{"compound": "LaTaN2O", "space_group": "Fmmm", "system": "+1.5% uniaxial strain along [100]", "method": "GGA-PBEsol", "calculated band-gap energy [eV]": 0.55, "lab value": "unstrained LaTaN2O (C2/m): band gap = 1.99 eV (powder, diffuse reflectance)"}
{"compound": "chalcopyrite cadmium germanium arsenide", "system": "+0.75% biaxial strain in the (110) plane", "method": "HSE06 hybrid DFT", "calculated band-gap energy [eV]": 0.48, "lab value": "unstrained CdGeAs2 (chalcopyrite, I-42d): band gap = 0.53 eV (298 K)"}
{"compound": "Ti2Co5NiAl4", "space_group": "No. 139", "system": "+1.5% uniaxial strain along [001]", "method": "GGA-PBEsol", "calculated band-gap energy [eV]": 0.00}
{"compound": "ScPd5Sb", "space_group": "No. 123", "method": "DFT-LDA", "calculated band-gap energy [eV]": 0.00}
{"compound": "Ti7Mn2", "space_group": "No. 12", "method": "vdW-DF-C09", "calculated band-gap energy [eV]": 0.00}
{"compound": "Ga2B2As3Sb", "space_group": "No. 156", "method": "r2SCAN meta-GGA", "calculated band-gap energy [eV]": 0.00}
{"compound": "SnInScTe4", "system": "sheet", "method": "HSE06 hybrid DFT", "calculated band-gap energy [eV]": 0.24}
{"compound": "Pd7AgCuSn3", "space_group": "Imm2", "method": "GGA-PBEsol", "calculated band-gap energy [eV]": 0.00}